Computed values

Task: estimate the GGA-PBEsol result for the Ag-Ni-Sn compound Ag2Ni3Sn2 (C2/m).
Answer: mean density of states in a window of roughly ±0.2 eV centred on E_F 0.609 states/eV per atom

Task: estimate the r²SCAN+rVV10 result for the (001) surface plane of Ta2MoSi6 (tantalum molybdenum silicide) (C222) (13.1 Å film) (remark: doubtful: it includes the strain energy of another functional's geometry).
Answer: E_surf 2.64 J m-2

Task: estimate the SevenNet-0 (machine-learned potential) result for ordered CaZr0.5Ti0.5O3 (Fm-3m).
Answer: mean atomic volume 13.0 Å^3/atom

Q: What does GGA-PBE give for a (001) surface slab of SrLaI4 (strontium lanthanum iodide) (about 9 Å thick)?
A: The work function φ is 2.46 eV.

Task: estimate the GGA-PBEsol result for the (101) surface plane of FeO (iron oxide) (P4_2/mmc) (9.9 Å film) (remark: not the ground state).
Answer: magnetic moment 1.50 Bohr magnetons per atom

Q: What does r²SCAN give for a neutral interstitial O atom in L12 ScIn3 (32-atom cell)?
A: The mean density of states in a window of roughly ±0.4 eV centred on E_F is 0.406 states/eV per atom.

Q: What does GGA-PBEsol give for a substitutional vanadium impurity in Ru (Fm-3m) (1 in 27)?
A: The mean density of states in a window of roughly ±0.4 eV centred on E_F is 1.082 states/eV per atom.

Q: What does GGA-PBEsol give for a sheet of Sn2Ge2Te3Se?
A: The heat of formation is -0.08 eV per atom.

Q: What does PBE+D4 give for a 2D slab of γ-GaSe (R3m) (2 layers)?
A: The valence band maximum below the vacuum level is 5.47 eV.
Experimentally, GaSe (P-6m2) has an ionisation energy of 5.4 eV (ultraviolet photoemission in ultrahigh vacuum).

Q: What does GGA-PBEsol give for SnSi2GeO8 (P1) (remark: doubtful)?
A: The m_h* (harmonic average over directions) is 3.344 m_0.

Q: What does GGA-PBEsol give for a 2D slab of NbWS4 (niobium tungsten sulfide) (Pmma) (1 layer)?
A: The mean density of states in a window of roughly ±0.2 eV centred on E_F is 0.454 states/eV per atom.

Q: What does r²SCAN+rVV10 give for a neutral vacant Sn site (site 5 of 5) in MgSn5O6 (magnesium tin oxide) (Cm) (36-atom cell)?
A: The theoretical largest energy gap near the Fermi level is 1.006 eV and the theoretical energy of the lowest unoccupied state relative to the highest occupied state is 0.000 eV.

Q: What does GGA-PBEsol give for the (10-10) surface of wurtzite AlP (P63mc) (16.7 Å film)?
A: The electron affinity χ is 3.98 eV.

Task: estimate the HSE06@PBE result for AgTlSe (silver thallium selenide) (Pnma).
Answer: theoretical min. direct gap 1.182 eV

Task: estimate the revPBE result for Cs2AgCuO2 (cesium silver copper oxide) (C2/m).
Answer: m_h* (harmonic average over directions) 1.390 m_0

Q: What does HSE give for a 2D slab of Mn2AsPS6 (remark: doubtful)?
A: The valence band maximum below the vacuum level is 4.93 eV.

Q: What does PET-MAD-S 1.6 (machine-learned potential) give for CuInSSe (P3m1)?
A: The softest optical mode frequency at q = 0 (negative if unstable) is 37.19 1/cm.

Q: What does EAM (force field) give for the Fe-Co-Ni compound FeCoNi (Imm2)?
A: The softest optical mode frequency at q = 0 (negative if unstable) is 154.7 1/cm.

Task: estimate the SCAN result for a (001) surface slab of GeO2 (about 7 Å thick).
Answer: valence band maximum below the vacuum level 7.51 eV

Q: What does HSE06@PBE give for the (110) surface plane of InP (indium phosphide) (4.2 Å film)?
A: The electron affinity χ is 3.35 eV.
When it is measured, the electron affinity is 4.4 eV ((110) face, derived from the photoelectric threshold).

Task: estimate the revPBE result for the B2 VMn (110) surface (8.0 Å film) (remark: doubtful).
Answer: mean density of states in a window of roughly ±0.2 eV centred on E_F 1.020 states/eV per atom

Q: What does Tersoff (force field) give for the (110) surface of zinc-blende GaN (F-43m) (4.8 Å film)?
A: The E_surf is 2.15 J m-2.

Q: What does GGA-PBEsol give for SnSi2C3 (P3m1)?
A: The lattice parameter a is 3.244 Å, the unit cell dimension c is 7.998 Å, the volumetric mass density is 4.805 g/cm³, the mean distance to the closest neighbouring atom is 1.918 Å and the average distance from Si to its 4 nearest neighbors is 1.941 Å.

Q: What does r²SCAN give for the wurtzite H4NF (10-10) surface (7.5 Å film)?
A: The E_surf is 0.20 J m-2.